DFT results

DyMnSi in Pnma was studied in r²SCAN, where its mass density equals 7.17 g/cc and its total density of states (TDOS) at EF equals 0.73 per eV per atom.
Within the RPA on the volume (on r2SCAN's orbitals), CsLiSO3·2H2O in Cm is found to have a V_RPA of 12.62 Å^3/atom. In experiments on CsLiSO3·2H2O (Cm), the volume is 12.84 Å³/atom (diffraction).
Pr3Co3Ga in Cmcm was studied in r²SCAN, where its formation energy from the elements equals -0.14 eV/atom.
Within HSE06, Ba3Sc2F12 in P4/mbm is found to have a theoretical lowest direct bandgap of 8.61 eV.
barium trisulfide (BaS3) in P-421m was studied in the RPA on formation and cohesion (on r2SCAN's orbitals), where its formation energy in the random phase approximation equals -1.31 eV/atom and its cohesive energy in the random-phase approximation equals 3.81 eV/atom.
Within r²SCAN, MnIr3 in Pm-3m is found to have a formation energy from the elements of -0.22 eV/atom.
a Ti3GeO8(011) slab in C222 was studied in r2SCAN+U, where its γ_surf equals 1.03 J/m2.
Within r²SCAN, Sr4GeBr4 in C2/m is found to have a mean atomic volume of 36.8 Å^3/atom.
Within r²SCAN, Pd2V8O15 in C2/c is found to have a largest site-resolved magnetic moment of 1.45 μB, a saturation magnetic polarisation Js of 0.45 T and a magnitude of the spin polarisation of the Fermi-level density of states of 100 %.
Within r2SCAN+rVV10, La2SnSe in R-3m is found to have a shear modulus G of 28 GPa and a Young's modulus of 71 GPa.
a K2CuP(100) slab in Cmcm was studied in r²SCAN, where its γ_surf equals 0.30 J/m2.
Within r2SCAN+rVV10, FeC6N2H6S2Cl2 in C2/c is found to have a largest site-resolved magnetic moment of 3.44 μB, a saturation magnetic polarisation Js of 0.00 T and an energy advantage of parallel spin alignment over the best alternative arrangement of -11 meV per magnetic atom.
Within r²SCAN, Na3Sc(BO3)2 in P21/c is found to have a shear modulus G of 37 GPa and a Young's modulus of 97 GPa.
wurtzite MgSe in P63mc was studied in diffusion Monte Carlo on cohesion (with LDA's fixed nodes), where its atomisation energy per atom calculated with diffusion QMC equals 3.57 eV/atom. In experiments on MgSe (phase not stated), the cohesive energy is 662 kJ/mol (heats of formation).
C15 HfZn2 in Fd-3m was studied in r²SCAN, where its bulk modulus B equals 122 GPa.
Li2Ta4O11 in R-3c was studied in r²SCAN, where its magnetization M equals 0.00 Bohr magnetons per atom.
Within r²SCAN, Re3Co in P63/mmc is found to have a magnetization M of 0.17 Bohr magnetons per atom.
Fe5B3 in I4/mcm was studied in r²SCAN, where its formation energy from the elements equals -0.24 eV/atom.
Within PBEsol, TlCuSe2 in I-42d is found to have a shear modulus G of 19 GPa and a Young's modulus of 52 GPa.
LiAlSeS in Pmm2 was studied in r2SCAN+rVV10, where its formation energy from the elements equals -1.33 eV/atom.
Within r²SCAN, erbium orthovanadate (ErVO4) in I41/amd is found to have a mean atomic volume of 12.9 Å^3/atom. Experimentally, it has a volume of 13.17 Å³/atom (diffraction).
Within r²SCAN, Pr2Co3OsGe4 in P-4m2 (remark: 4f moments left out) is found to have a largest site-resolved magnetic moment of 1.14 μB, a saturation magnetic polarisation Js of 0.00 T and a magnitude of the spin polarisation of the Fermi-level density of states of 0.00 %.
a V3Ru4Si(112) slab in P4/mmm was studied in r²SCAN, where its workfunction equals 4.63 eV.
Within r2SCAN+DMFT at 600 K with a fixed double counting, paramagnetic, Ti3NbAl2 in P-3m1 is found to have a charge gap of the paramagnetic DMFT solution of 0.0 eV, a DMFT mass enhancement 1/Z of 1.17, a γ_DMFT per f.u. of 17.1 mJ/(mol K²), a DMFT instantaneous local magnetic moment of 1.707 μB and a DMFT persistent local moment of 0.21 μB.